DFT results

[r2SCAN] hexagonal RbScO2 (space group P63/mmc): softest optical mode frequency at q = 0 (negative if unstable) = 69.93 cm-1, ε_∞ (isotropic average) = 3.765, n_avg (long-wavelength limit, mean over directions) = 1.940, birefringence (n_e − n_o) = -0.120
[LDA] cubic IrRh7 (space group Fm-3m): volume = 13.3 Å^3/atom
[LDA] hexagonal Mn3Sn (space group P63/mmc): DOS within ~0.2 eV of E_F = 0.914 states/eV per atom, spin polarization near the Fermi level = -31.61 %, maximum local spin moment = 3.251 μ_B [experimental value: ordered moment 2.54 μB (single crystal, for Mn, single-crystal neutron diffraction at 300 K)]
[PBEsol] monoclinic Ca2Ge3 (space group C2/m): DOS within ~0.2 eV of E_F = 0.562 states/eV per atom
[r2SCAN] orthorhombic InGaPAs (space group Pmm2): calculated smallest direct gap = 0.726 eV
[rSCAN] hexagonal NbPdSi (space group P63/mmc): volume = 15.2 Å^3/atom
[HSE06] tetragonal NiTa (space group P4/nmm): softest optical mode frequency at q = 0 (negative if unstable) = 145.0 cm-1
[LDA] trigonal AgAlS2 (silver aluminium sulfide) (space group P3m1) (remark: doubtful: it includes the strain energy of another functional's geometry): formation energy per atom = -0.80 eV atom⁻¹
[r2SCAN] tetragonal CoPd2Ni (space group P4/mmm) (remark: doubtful: it relaxed to a cell whose proportions differ from the given one's by over 8%): volume = 13.2 Å^3/atom
[LDA] tetragonal NbNiGe (space group P4/nmm): DOS within ~0.2 eV of E_F = 0.844 states/eV per atom
[GW (G₀W₀@PBEsol)] Al2PAs (space group P21/m): calculated smallest direct gap = 0.874 eV
[rMS-RPBEl] tetragonal Li6SbAs (space group P4/mmm), m/n superlattice, m = 1, n = 1: formation energy per atom = -0.65 eV atom⁻¹
[PBEsol] Mg3NBi (space group Pm-3m): bulk elastic modulus = 78 GPa
[PBEsol] monoclinic Li2LaYTe4 (space group P2/m) (remark: doubtful): conduction-band effective mass = 0.38 m₀
[PBEsol] tetragonal CsRbMg2Bi2 (space group P4mm): bulk elastic modulus = 18 GPa
[PBEsol] monoclinic K2AcSbS4 (space group P2/m) (remark: doubtful): conduction-band effective mass = 0.35 m₀
[r²SCAN+SOC] rock-salt hafnium mononitride (space group Fm-3m), -0.8% uniaxial strain parallel to [111]: bulk resistivity × MFP, basal plane = 6.757 10⁻¹⁶ Ω m², ρλ along the c-axis = 6.880 10⁻¹⁶ Ω m², strain energy E_s = 0.706 meV per atom, stress along the uniaxial loading direction (positive for tension) = -2.517 GPa
[r2SCAN] NaLa2TaSO5 (space group Pc): ε_∞ (isotropic average) = 4.322, n_avg (long-wavelength limit, mean over directions) = 2.079
[rigid-ion Morse (force field)] MgO (space group F-43m): energy relative to the P63/mmc phase = 64.26 meV per atom
[HSEsol] orthorhombic Co3Ga2B2 (space group Cmmm): DOS within ~0.2 eV of E_F = 0.356 states/eV per atom
[HSE06] rhombohedral Zn2Mg2SeTe3 (space group R3m), -2% uniaxial strain parallel to [11-20]: lattice parameter a = 4.369 Å, c-axis length = 43.13 Å, ρ_calc = 4.544 g cm⁻³, average nearest-neighbour interatomic distance = 2.625 Å, shortest Se–neighbor distance in the first coordination shell = 2.477 Å, maximum first-shell bond length around selenium = 2.624 Å
[AM05] LaTaNbRu3 (space group I4/mmm): DOS within ~0.4 eV of E_F = 0.642 states/eV per atom
[PBEsol] trigonal Ga3Al3N2As4 (space group P3m1): volume = 18.7 Å^3/atom
[RPA@r²SCAN] tetragonal LaIr5Al2 (space group I4/mmm): formation energy per atom = -0.53 eV atom⁻¹